formula & symmetry & system & experiment & theory & volume [Å³/atom] \\
\hline
Ag4MnO3S & P1 & - & - & r2SCAN+rVV10 & 14.9 \\
GdBi$_3$O$_6$ & #13 & - & - & r2SCAN+rVV10 & 17.2 \\
ZrV$_2$O$_6$ & #60 & - & - & r2SCAN+U & 10.2 \\
InGaBiSb & #160 & - & - & r2SCAN+rVV10 & 33.0 \\
Sr$_3$As$_4$O$_{12}$Cl$_2$ & #147 & - & - & r2SCAN+rVV10 & 15.3 \\
VMn & #221 & - & volume 12.19 Å³/atom (diffraction) & r2SCAN & 13.2 \\
NaZnBi$_6$ & #156 & - & - & r2SCAN & 32.3 \\
BaZn$_3$O$_4$ & #26 & - & - & r2SCAN & 14.2 \\
Sr3P2 & Pnma & no spin & - & r2SCAN & 30.2 \\
Cu8Si & F-43m & - & - & r2SCAN & 11.6 \\
Y2Zn2O5 & R-3m & - & - & r2SCAN & 13.8 \\
CoAl$_2$S$_4$ & #11 & - & - & r2SCAN+rVV10 & 19.3 \\
Cu$_2$IrO$_4$ & #91 & - & - & r2SCAN & 10.8 \\
Sn(OH)Br & #12 & - & - & r2SCAN+rVV10 & 18.4 \\
Sn2SiO4 & P42/mbc & - & - & r2SCAN+rVV10 & 13.4 \\
AlRhO3 & R-3 & - & - & r2SCAN & 9.6 \\